At the r²SCAN level, CaLaNiO4 (I4mm) shows an atomic volume of 12.3 A^3/atom.

According to r²SCAN, BaY2F8 (C2/m) has an atomic volume of 14.0 A^3/atom.

At the r²SCAN level, MnSeO3 (Pnma) shows an atomic volume of 12.3 A^3/atom. Experimentally, it has a volume of 12.33 Å³/atom (diffraction).

At the r²SCAN level, Ti2Fe3Si (P63/mmc) shows an atomic volume of 12.9 A^3/atom.

At the PBE level, Na2Cu2TiSe4 (Pm) shows an atomic volume of 23.6 A^3/atom.

According to PBE, ZrNiGa (P-62m) has an atomic volume of 15.9 A^3/atom.

According to PBE, Cu3FeS4 (P21/m) has an atomic volume of 17.3 A^3/atom.

According to r2SCAN+rVV10, RbMn2Zn2As3 (Pmna) has an atomic volume of 22.1 A^3/atom.

According to r²SCAN, ScIrF6 (Fm-3m) has an atomic volume of 16.0 A^3/atom.

According to r2SCAN+U, MgFe3O2(PO4)2 (C2) has an atomic volume of 11.1 A^3/atom.

At the r2SCAN+rVV10 level, Ti6HCl12 (R-3) shows an atomic volume of 19.5 A^3/atom.

According to PBEsol, NiBe3Al2 (P63/mmc) has an atomic volume of 10.3 A^3/atom.

According to PBE, TbPd4In3 (Im-3m) has an atomic volume of 19.0 A^3/atom.

According to r²SCAN, Zr2Mo3Ge4 (P21/c) (spin-unpolarized) has an atomic volume of 16.6 A^3/atom.

According to r2SCAN+D4, (S2N2)(SF2)2 (P-1) has an atomic volume of 16.9 A^3/atom.

According to r²SCAN, Cs3YF6 (Pm-3n) has an atomic volume of 28.6 A^3/atom. Experimentally, Cs3YF6 (I4/mmm) has a volume of 23.21 Å³/atom (diffraction).